When TiV5 (No. 65) is calculated with r2SCAN+D3(BJ)-ATM, the density of electronic states g(E) within roughly 0.2 eV on either side of the Fermi level is 1.598 states/eV per atom.

Measurements on bulk AgInS2 (Pna21) find a band gap of 1.94 eV (powder, diffuse reflectance). We ran DFT-r2SCAN on the (100) AgInS2 surface (No. 33) (14.0 Å slab) and found that its calculated E_gap is 1.11 eV.

We ran DFT-HSE06 on S substituting for Te (3-fold site) in a sheet of Sb2Te3 (1 in 36) (remark: doubtful) and found that its conduction band minimum below the vacuum level is 4.30 eV.

We ran optPBE-vdW on the (10-10) surface of MgYPd4Sn2 (R-3m) (5.3 Å film) and found that its work function is 4.02 eV.